Computed values

| Crystal | Space group | Case | lab value | Functional | Result |
|---|---|---|---|---|---|
| 15R-silicon carbide | - | - | SiC (P3m1): volume 10.35 Å³/atom (diffraction) | PET-OMat-S (machine-learned potential) | V/N 10.5 A^3/atom |
| ilmenite-type LiNbO3 | R-3 | +2.25% uniaxial strain along [1-100], other dimensions held | - | DFT (PBEsol) | E<sub>strained</sub> − E<sub>unstrained</sub> 3.525 meV atom⁻¹; σ (uniaxial, tension positive) 4.671 GPa |
| ordered InAs<sub>0.25</sub>Sb<sub>0.75</sub> | I222 | - | - | MS-B86bl | density of electronic states g(E) within roughly 0.2 eV on either side of the Fermi level 0.403 states/eV per atom |
| CdB2O4 | I4/m | - | - | DFT (PBEsol) | Debye temperature from elastic constants 462.6 K |